Calculated properties

## Ba2MnP2O8 (C2/m)
DFT (r2SCAN) results
volume: 16.5 Å³ per atom
measured: Ba2MnP2O8 (P21/c): volume 14.89 Å³/atom (diffraction)

## rutile NiO2
DFT (LDA) results
remark: doubtful: it includes the strain energy of another functional's geometry
formation energy: -0.91 eV per atom